{"compound": "Sn3GeS2Se6", "space_group": "P3m1, #156", "system": "(0001) biaxial strain, ε = -0.8%", "method": "r2SCANh", "calculated band gap [eV]": 0.7}
{"compound": "C11b Cr2Al", "space_group": "I4/mmm, #139", "system": "(110) biaxial strain, ε = -0.8%", "method": "HISS", "calculated band gap [eV]": 0.0}
{"compound": "BNbO4", "space_group": "F-43m, #216", "system": "(001) biaxial strain, ε = +1%", "method": "HSEsol", "calculated band gap [eV]": 5.9}
{"compound": "La4Ti3O12", "space_group": "R-3, #148", "system": "(11-20) biaxial strain, ε = +1.2%", "method": "mBEEF", "calculated band gap [eV]": 3.5, "experiment": "unstrained La4Ti3O12 (R-3): band gap 3.9 eV (powder, diffuse reflectance)"}